Simulation summary

compound; symmetry; case; method; result; experiment
Ga₃Al₃N₅P; No. 156; Cd-for-Ga substitution (CdGa) (site 2 of 3), 1 in 9; DFT (PBE); "a 3.278 Å; lattice parameter c 16.24 Å; doped-site bond distance d_avg, averaged over the 4 nearest neighbours 2.238 Å; ΔV_atom/V_atom 1.008 %"; -
Hf₃N₄; No. 141; In-for-Hf substitution (InHf) (4-fold site), 1 in 12; DFT (PBEsol); "a 6.367 Å; lattice parameter c 9.015 Å; doped-site bond distance d_avg, averaged over the 4 nearest neighbours 2.146 Å; ΔV_atom/V_atom 0.789 %"; -
HfTi2ZrS8; P2/m; -; PBE+D3(BJ); "a 6.055 Å; unit-cell edge length b 3.499 Å; lattice parameter c 11.27 Å; conventional unit cell angle β 90.18 degrees"; -
Ni₃Fe; No. 139; Mn-for-Fe substitution (MnFe), 1 in 8; DFT (PBE); "a 3.546 Å; lattice parameter c 7.093 Å; doped-site bond distance d_avg, averaged over the 12 nearest neighbours 2.522 Å; ΔV_atom/V_atom 0.306 %"; -
C54 TiSi2; Fddd; -; DFT (PBE); "a 4.806 Å; unit-cell edge length b 8.268 Å; lattice parameter c 8.557 Å; mass density 4.065 g/cm^3; mean nearest-neighbour distance 2.541 Å; shortest interatomic distance 2.533 Å"; a = 4.8, b = 8.27, c = 8.55 Å (quoted from Rosenkranz and Frommeyer, on the paper's own axes), density = 4.043 g/cm³
η-MgZn₂; No. 194; -; DFT (r2SCAN); "a 5.148 Å; lattice parameter c 8.367 Å; mass density 5.363 g/cm^3; mean nearest-neighbour distance 2.691 Å; shortest interatomic distance 2.525 Å"; "a = 5.223, c = 8.566 Å (C14); MgZn2 (η', distorted Ni2In (B8_2) type, P21/m): density = 4.34 g/cm³ (density from lattice constants, precipitate in Al-Zn-Mg alloy, electron diffraction)"
SnGe₇; No. 156; As-for-Sn substitution (AsSn), 1 in 4; DFT (PBEsol); "a 4.092 Å; lattice parameter c 13.32 Å; doped-site bond distance d_avg, averaged over the 4 nearest neighbours 2.520 Å; ΔV_atom/V_atom -0.804 %"; -
Cu₃Cd₃P₄; No. 215; -; DFT (PBEsol); "a 5.673 Å; mass density 5.928 g/cm^3; mean nearest-neighbour distance 2.436 Å; average distance between Cd and its 8 nearest neighbours 2.752 Å"; -
WMo3S6Se2; P3m1; As substituting for S (site 4 of 6), 1 in 18; PBE+D3(BJ); "a 3.188 Å; lattice parameter c 24.36 Å; doped-site bond distance d_avg, averaged over the 3 nearest neighbours 2.536 Å; ΔV_atom/V_atom -0.046 %"; -
Sr₂GaTaO₆; No. 87; -; DFT (r2SCAN); "a 5.561 Å; lattice parameter c 7.927 Å; mass density 7.070 g/cm^3; mean nearest-neighbour distance 2.111 Å; shortest interatomic distance 1.978 Å"; a = 5.575, c = 7.895 Å (298 K, diffraction)
Ta₆NbC₇; No. 71; Hf-for-Ta substitution (HfTa) (site 3 of 3), 16.7% Hf; DFT (r2SCAN); "a 3.172 Å; unit-cell edge length b 4.491 Å; lattice parameter c 22.20 Å; doped-site bond distance d_avg, averaged over the 6 nearest neighbours 2.268 Å; ΔV_atom/V_atom 1.535 %"; -
GaAlO₃; No. 155; Pb-for-Al substitution (PbAl), 1 in 8; DFT (PBE); "a 5.023 Å; lattice parameter c 13.53 Å; doped-site bond distance d_avg, averaged over the 6 nearest neighbours 2.282 Å; ΔV_atom/V_atom 4.619 %"; -
ZrPtGe; F-43m; -; DFT (PBEsol); "a 6.128 Å; mass density 10.36 g/cm^3; mean nearest-neighbour distance 2.653 Å; shortest interatomic distance 2.653 Å"; -
Ti₂Ga; No. 194; Zn-for-Ga substitution (ZnGa), 1 in 12; DFT (r2SCAN); "a 4.502 Å; lattice parameter c 5.455 Å; doped-site bond distance d_avg, averaged over the 11 nearest neighbours 2.809 Å; ΔV_atom/V_atom 0.000 %"; -
SnGe₃; No. 156; -; DFT (PBEsol); "a 4.153 Å; lattice parameter c 6.876 Å; mass density 5.443 g/cm^3; mean nearest-neighbour distance 2.511 Å; smallest separation between two non-hydrogen atoms 2.468 Å"; -
NbSSe; No. 187; Cl-for-Se substitution (ClSe), 1 in 8; PBE+D3(BJ); "a 3.350 Å; lattice parameter c 12.27 Å; doped-site bond distance d_avg, averaged over the 3 nearest neighbours 2.560 Å; ΔV_atom/V_atom -0.204 %"; -
8H-SiC; No. 186; -; DFT (PBE); "a 3.095 Å; lattice parameter c 20.24 Å"; a = 3.079, c = 20.147 Å (8H, 300 K)
Ga3AlP3Sb; P3m1; Mg substituting for Ga (site 1 of 3), 1 in 12; DFT (PBEsol); "a 3.942 Å; lattice parameter c 13.27 Å; doped-site bond distance d_avg, averaged over the 4 nearest neighbours 2.525 Å; ΔV_atom/V_atom 0.570 %"; -
Mn₂SbBi; No. 187; -; DFT (PBE); "a 4.205 Å; lattice parameter c 5.700 Å; mass density 8.384 g/cm^3; mean nearest-neighbour distance 2.784 Å; shortest interatomic distance 2.752 Å"; -
Sn4S4SeTe3; R3m; -; DFT (PBEsol); "a 7.647 Å; lattice parameter c 19.25 Å"; -
InAlS3; R-3; -; DFT (PBEsol); "a 6.276 Å; lattice parameter c 17.07 Å"; -
rock-salt CdO; -; -; DFT (PBE); "a 4.783 Å; mass density 7.795 g/cm^3; mean nearest-neighbour distance 2.392 Å; average distance between Cd and its 6 nearest neighbours 2.392 Å"; a = 4.7 Å, density = 8150 kg/m³ (cubic, 298 K)
SnSi₃O₈; No. 65; B-for-Si substitution (BSi) (site 2 of 2), 1 in 6; DFT (PBEsol); "a 6.201 Å; unit-cell edge length b 6.482 Å; lattice parameter c 5.521 Å; doped-site bond distance d_avg, averaged over the 6 nearest neighbours 1.815 Å; ΔV_atom/V_atom 4.000 %"; -
GaAl4As5; I-4; -; DFT (PBEsol); "a 8.978 Å; lattice parameter c 5.678 Å"; -